First-principles data

| formula | space group | case | method | remark | result | measured |
|---|---|---|---|---|---|---|
| tau4-FeAl3Si2 | #60 | Os substituting for Fe (OsFe), 1 in 4 | WC | doubtful: it includes the strain energy of another functional's geometry | ΔE_sub -0.10 eV | - |
| LaPtGe3 | #10 | - | PET-MAD-S 1.6 (machine-learned potential) | - | lowest Γ-point phonon frequency excluding acoustic modes (imaginary reported as negative) -44.56 1/cm | - |
| Zr2TiNb2N5 | #107 | - | GGA-PBEsol | doubtful | D(E) averaged from about 0.2 eV below to about 0.2 eV above EF 0.418 states/eV per atom | - |
| Al6PAs3Sb2 | #6 | neutral interstitial Li (Li_i), 24-atom cell, from the pure elements | rev-vdW-DF2 | doubtful: it includes the strain energy of another functional's geometry | E_f 0.47 eV | - |
| Ca2PtAu | #123 | Cu substituting for Au (CuAu), 1 in 8 | GGA-PBEsol | - | ΔE_sub 1.43 eV | - |
| Zr2VC | P63/mmc | - | GGA-PBEsol | - | net magnetic moment μ 0.27 μB per atom | - |
| D022 NbPd3 | - | Ga substituting for Nb (GaNb), 1 in 9 | HSE06 hybrid DFT | - | D(E) averaged from about 0.4 eV below to about 0.4 eV above EF 0.338 states/eV per atom | - |
| CoAu2AgIn(11-20) slab | #156 | 8.7 Å film | PBEsol+DMFT | - | max. long-lived d moment (PM state) 1.798 μ_B; max. instantaneous d moment 1.921 μ_B | - |
| PtCoO2 | R-3m | In substituting for Co, 1 in 7 | r2SCAN meta-GGA | - | lattice constant a 2.869 Å; length of lattice vector c 17.94 Å; average nearest-neighbor distance at the 6-coordinate dopant site 2.089 Å; relative change in mean atomic volume 4.259 % | - |
| β-K2SO4-type dibarium silicate | - | - | r2SCAN+D4 | doubtful: it includes the strain energy of another functional's geometry | enthalpy of formation -3.35 eV/atom | formation enthalpy -2297 kJ/mol, or -3.401 eV/atom (298 K, calorimetry) |
| Ca5RhPd4(110) slab | #123 | 9.9 Å film | rev-vdW-DF2 | doubtful: it includes the strain energy of another functional's geometry | surface energy 0.98 J/m^2 | - |
| Ag2AlTe3 | #9 | neutral vacant Te site (VTe) (site 3 of 3), 36-atom cell | AM05 | - | D(E) averaged from about 0.4 eV below to about 0.4 eV above EF 0.426 states/eV per atom | - |
| Ca2Zr3O8 | C2/m | (100) surface, 10.5 Å film | HSE06 hybrid DFT | - | CBM depth below vacuum 0.69 eV | - |
| La4AsPTe2 | #25 | - | GGA-PBEsol | - | enthalpy of formation -1.63 eV/atom | - |
| Y8RuCu2 | - | (110) film, about 10 Å thick (on the ordered crystal's own axes), with Gd for the outermost Y | GGA-PBEsol | - | D(E) averaged from about 0.2 eV below to about 0.2 eV above EF 1.316 states/eV per atom; spin polarization near EF -12.74 %; maximum local spin moment 6.975 μ_B | - |
| Ti6CoCu5 | #35 | - | HSE06 hybrid DFT | - | D(E) averaged from about 0.4 eV below to about 0.4 eV above EF 0.485 states/eV per atom | - |
| Mo2S3Te | Pmc21 | neutral Mo-on-Te antisite, 24-atom cell | optB86b-vdW | - | calculated occupied-unoccupied gap 0.000 eV | - |
| Pd4GeSe8 | #166 | neutral interstitial H (H_i), 26-atom cell, from the pure elements | GGA-PBEsol | - | E_f 0.24 eV | - |
| In2CrAlO6 | #146 | Si substituting for Al (SiAl), 1 in 4 | HSE06 hybrid DFT | doubtful: it includes the strain energy of another functional's geometry | ΔE_sub 2.99 eV | - |
| Cs2NaVF6 | #166 | - | r2SCAN meta-GGA | - | maximum local spin moment 1.677 μ_B | - |
| PdIn2(111) slab | #225 | 11.0 Å film | GGA-PBEsol | - | vacuum work function 4.05 eV | - |
| Na2AgAsS4(100) slab | #82 | 3.5 Å film | GGA-PBEsol | - | calculated smallest direct gap 2.153 eV | - |
| Ga5N2PAs2(11-20) slab | #160 | 5.5 Å film | HSE06 hybrid DFT | doubtful: the cell's symmetry or starting geometry may have kept it from a lower structure | VBM depth below vacuum 5.53 eV | - |
| ZnNbF6 | R-3 | - | r2SCAN meta-GGA | - | lattice constant a 5.121 Å; length of lattice vector c 14.16 Å; crystal density 4.218 g/cm^3; mean nearest-neighbour (NN) spacing 1.987 Å; smallest interatomic separation 1.982 Å | - |
| Sc2IrCo(110) slab | #225 | 6.7 Å film | HSE06 hybrid DFT | doubtful | net magnetic moment μ 0.21 μB per atom | - |
| Cs2Tl3Cl5 | C2/m | - | HSE06 hybrid DFT | - | calculated band gap 3.96 eV | - |
| Au2Pd3Sn2(001) slab | #12 | 6.5 Å film | GGA-PBEsol | - | calculated band gap 0.00 eV | - |
| ordered La2AsTe0.5S0.5 | #74 | - | PET-OMAD-S (machine-learned potential) | - | Hill-averaged shear modulus GH 24.18 GPa; VRH-averaged elastic modulus E 65.08 GPa; ν_VRH 0.346; longitudinal sound velocity vl (polycrystalline) 4.054 km s⁻¹; polycrystalline transverse sound velocity 1.968 km s⁻¹; ΘD (elastic) 214.9 K | - |
| Mg5GaSn | #123 | neutral vacant Mg site (VMg) (14-fold site), 28-atom cell, from the pure elements | optB88-vdW | doubtful: it includes the strain energy of another functional's geometry | E_f -0.14 eV | - |
| Ba2HfTaO6 | #225 | K substituting for Ba (KBa), 1 in 8 | r2SCAN meta-GGA | - | D(E) averaged from about 0.4 eV below to about 0.4 eV above EF 0.170 states/eV per atom | - |
| LiYMo3O8 | #156 | S substituting for O (SO) (next to 1 Li), 1 in 24 | r2SCAN meta-GGA | - | lattice constant a 5.813 Å; length of lattice vector c 5.253 Å; d_avg (doped site to nearest atom) 2.067 Å; relative change in mean atomic volume 2.678 % | - |
| ZrMnGe | - | (001) slab, about 14 Å thick (on the ordered crystal's own axes), with Ti for the outermost Zr | r2SCAN meta-GGA | - | D(E) averaged from about 0.2 eV below to about 0.2 eV above EF 0.460 states/eV per atom | - |